At the PBEsol level, La2Co3 (Cmce) (+1.6% uniaxial strain along [001]) shows a density of states within about 0.2 eV of the Fermi energy of 0.906 states/eV per atom, a spin polarization near EF of -28.83 %, a largest local spin magnetic moment μ_spin of 0.812 μ_B, an energy relative to the unstrained structure of 0.318 meV atom⁻¹ and a uniaxial stress σ (positive in tension) of 0.331 GPa. Experiment gives unstrained La2Co3 (Cmce) an ordered moment of 0.35 μB (powder, for Co, neutron diffraction). According to MACE-MPA-0 (machine-learned potential), HfTi3O8 (#3) (under uniaxial strain of -2% in the [001] direction) has a volume per atom of 11 A^3/atom. According to PBEsol, Hf2NbTiO8 (#111) (ε_biax = +1.5% in the (001) plane) has an a of 5.109 angstrom. According to PBEsol, Mo (#229) (under uniaxial strain of -1.2% in the [111] direction) has a density of states within about 0.2 eV of the Fermi energy of 0.614 states/eV per atom, a mean Fermi velocity ⟨vF⟩ of 8.024 10⁵ m/s, an energy relative to the unstrained structure of 2.422 meV atom⁻¹ and a uniaxial stress σ (positive in tension) of -3.900 GPa. At the optB88-vdW level, HfW4NbC6 (#156) (in the HfTa4NbC6 lattice) shows a density of states within about 0.4 eV of the Fermi energy of 0.461 states/eV per atom. According to r2SCAN+D3(BJ), Lu2Bi2AsCl (#156) (external pressure of 3 GPa) has an a of 3.758 angstrom, a c-axis length of 25.69 angstrom, a crystal density of 9.285 g/cm³, a mean nearest-neighbour distance of 2.902 angstrom, a minimum first-shell coordination distance d_min of Bi of 2.798 angstrom and a longest Bi bond length in the first coordination shell of 3.758 angstrom. At the PBE level, Pd8In3Bi (#187) shows a volume per atom of 18 A^3/atom. According to MACE-MPA-0 (machine-learned potential), Sr2Hg2CTe (#174) has a volume per atom of 27 A^3/atom. According to PBE, Au2PbBi2 (#63) (in the Au2PbSb2 lattice) has a theoretical band gap Eg of 0.0 eV. At the EAM (force field) level, PdAu (#166) (ε_biax = +2.4% in the (0001) plane) shows an energy relative to the unstrained structure of 11.04 meV atom⁻¹ and a mean in-plane normal stress in the tension-positive convention of 4.376 GPa. According to PBEsol, Cs2SnPbCl6 (#123) has a volume per atom of 34 A^3/atom. According to r2SCAN+D4, α-LiAlO2 (ε_biax = +2% in the (0001) plane) (remark: doubtful) has a minimum optical phonon frequency ω_min at the Γ point (imaginary modes negative) of 257.9 1/cm. At the PBE level, sphalerite ZnTe (remark: without LO-TO splitting) shows a top zone-centre optical mode of 168 1/cm. In experiments on ZnTe (F-43m), the highest zone-centre phonon is 177 cm⁻¹ (zinc blende, single crystal, 300 K, off-resonance Raman). At the PBEsol level, La2ScAlO6 (#87) (under uniaxial strain of -1% in the [100] direction) shows a volume per atom of 12 A^3/atom. According to PBE, LiLaSb2 (#129) (ε_biax = -2.25% in the (001) plane) (remark: doubtful) has a density of states within about 0.2 eV of the Fermi energy of 0.146 states/eV per atom. At the RPBE+D3 level, LiHgB2 (#187) (external pressure of 6 GPa) shows a volume per atom of 13 A^3/atom.